First-principles data

When a (001)-oriented alpha-PbO2-type GeO$_2$ surface (film thickness 7.3 Å) is calculated with DFT-PBE (remark: doubtful), the E$_{surf}$ is 1.1 J/m².

When a (100)-oriented BiGaNi$_2$ surface (Pmn2$_1$) (film thickness 6.1 Å) is calculated with DFT (LDA) (remark: doubtful: it includes the strain energy of another functional's geometry), the E$_{surf}$ is 1.3 J/m².

We ran BLYP on L11 PtCu (R-3m) and found that its density of states N(E) averaged over approximately E$_F$ ± 0.2 eV is 0.410 states/eV per atom and its mean carrier speed at the Fermi energy is 7.665 10⁵ m/s.

We ran SevenNet-0 (machine-learned potential) on a (111)-oriented L12 InLa$_3$ surface (film thickness 8.8 Å) and found that its E$_{surf}$ is 0.5 J/m².

When AlGaO$_3$ (R32) is calculated with LAK, the computed E$_g$ is 5.2 eV. Measurements on AlGaO3 (alloy, R-3c) find a band gap of 6.45 eV (film, XPS energy-loss onset).

When a (10$\bar{1}$0)-oriented AlCrTiC surface (P$\bar{3}$m1) (film thickness 7.7 Å) is calculated with DFT-PBEsol (remark: doubtful), the computed E$_g$ is 0.0 eV.

We ran DFT (LDA) on the (110) surface of rock-salt BaS (Fm-3m) (17.8 Å film) and found that its electron affinity χ is 2.5 eV. As measured, BaS (cubic, Fm-3m) has an electron affinity of 0.84 eV (800 K).

When In$_4$Al$_4$As$_3$PBi$_4$ (Imm2) is calculated with DFT-PBEsol, the ΔE$_f$ is -0.1 eV per atom.

When a (010)-oriented slab of ZrSi (about 10 Å thick, with hafnium in place of the outermost zirconium) is calculated with DFT-PBE (remark: doubtful), the work function φ is 3.5 eV.

We ran MACE-MPA-0 (machine-learned potential) on Pb$_4$SSe$_2$Te (C2/m) and found that its ΔE$_f$ is -0.5 eV per atom.

We ran r2SCAN+D3(BJ) on a 2D sheet of SnF$_4$ (I4/mmm) (1 monolayer) and found that its ⟨d$_{NN}$⟩ is 1.942 Å, its out-of-plane distance between the outermost atoms is 3.740 Å and its a is 4.097 Å.

We ran RPBE on a neutral In vacancy defect ($\mathrm{Vac_{In}}$) (site 3 of 3) in SnIn$_3$Au$_2$ (R3m) (24-atom supercell, elemental reference states) (remark: doubtful: it includes the strain energy of another functional's geometry) and found that its E$_f$ is 0.4 eV.

We ran WC on rock-salt BiY and found that its density of states N(E) averaged over approximately E$_F$ ± 0.2 eV is 0.151 states/eV per atom and its mean carrier speed at the Fermi energy is 7.627 10⁵ m/s.

When stannite HgCu$_2$GeS$_4$ is calculated with vdW-DF, the computed energy gap between occupied and unoccupied states is 0.000 eV.

We ran DFT-PBEsol on a (100)-oriented GaThSi surface (I$\bar{4}$m2) (film thickness 4.2 Å) and found that its E$_{surf}$ is 1.4 J/m².

We ran DFT (LDA) on Cl at the C position ($\mathrm{Cl_{C}}$) in TiHf$_2$CN$_2$ (P3m1) (1 out of 4) and found that its density of states N(E) averaged over approximately E$_F$ ± 0.4 eV is 0.338 states/eV per atom.

When a (11$\bar{2}$0)-oriented YLaO$_3$ surface (P3m1) (film thickness 3.8 Å) is calculated with PBE0@PBE, the valence band maximum below the vacuum level is 5.9 eV.

When a 2D sheet of ordered Sn$_{0.5}$Si$_{0.5}$Se$_2$ is calculated with DFT-PBE, the a is 3.671 Å, the lattice parameter b is 6.451 Å, the ⟨d$_{NN}$⟩ is 2.546 Å, the out-of-plane distance between the outermost atoms is 3.085 Å and the average nearest-neighbor distance around Si (CN = 6) is 2.526 Å.

When a (100)-oriented IrLaSi$_3$ surface (I4mm) (film thickness 4.3 Å) is calculated with DFT-r2SCAN (remark: doubtful: it includes the strain energy of another functional's geometry), the E$_{surf}$ is 1.4 J/m².

When MnTe (P6$_3$/mmc) is calculated with DFT (LDA), the density of states N(E) averaged over approximately E$_F$ ± 0.4 eV is 1.213 states/eV per atom, the spin polarization ratio near the Fermi energy is -36.25 % and the maximum site-projected spin moment is 2.364 μB. Measurements on MnTe (hexagonal NiAs type, P63/mmc) find an ordered moment of 4.8 μB (for Mn, neutron diffraction).

We ran DFT-PBEsol on Ge3Sn (P21/m) and found that its density of states N(E) averaged over approximately E$_F$ ± 0.2 eV is 0.141 states/eV per atom.

When 4H diamond (C) is calculated with DFT-r2SCAN, the a is 2.512 Å, the unit-cell parameter c is 8.287 Å, the ρ is 3.523 g/cc, the ⟨d$_{NN}$⟩ is 1.540 Å and the shortest distance between non-H atoms is 1.540 Å. When C (phase not stated) is measured, the density is 3.52 g/cm³ (single crystal, 298 K, listed as crystal).

When the (010) surface of CoAgAs4 (P21/c) (12.0 Å film) is calculated with DFT-PBEsol, the work function φ is 4.8 eV.

When a (0001)-oriented slab of La (thickness ≈ 12 Å) is calculated with DFT (LDA), the computed E$_g$ is 0.0 eV.

We ran DFT-PBEsol on Sb substituting for Te (site 3 of 5) in Mg2BeCd2Te5 (Cm) (1 in 15) (remark: doubtful: it includes the strain energy of another functional's geometry) and found that its substitutional energy is 2.1 eV.

We ran DFT-PBEsol on a (010)-oriented PdPtGe$_2$ surface (Pmn2$_1$) (film thickness 11.6 Å) and found that its work function φ is 4.7 eV.

We ran SevenNet-l3i5 (machine-learned potential) on Hf$_2$In$_2$O$_7$ (C2/m) and found that its cell volume per atom is 16 Å³ per atom.

When VTa$_2$Si$_3$C$_6$ (P3m1) is calculated with SCAN, the density of states N(E) averaged over approximately E$_F$ ± 0.4 eV is 0.351 states/eV per atom.

When a neutral Ge vacancy (next to 2 Ge and 2 Si) in Ge3Si (P-1) (32-atom cell, Si-rich) is calculated with DFT-r2SCAN, the E$_f$ is 3.5 eV.

We ran DFT-HSE06 on a 2D sheet of BiSbSeTe$_2$ (R3m) (1 monolayer) and found that its computed lowest direct band-gap energy E$_{dir}$ is 1.455 eV.

We ran PBE+D4 on C15 Al$_2$Ca (Fd$\bar{3}$m) and found that its density of states N(E) averaged over approximately E$_F$ ± 0.4 eV is 0.483 states/eV per atom.

We ran DFT-PBEsol on Pb at the In position ($\mathrm{Pb_{In}}$) in LiInO (Cmmm) (-0.8% biaxial strain in the (110) plane (indexed on the ordered cell), 1 in 8) and found that its substitutional energy is 0.5 eV.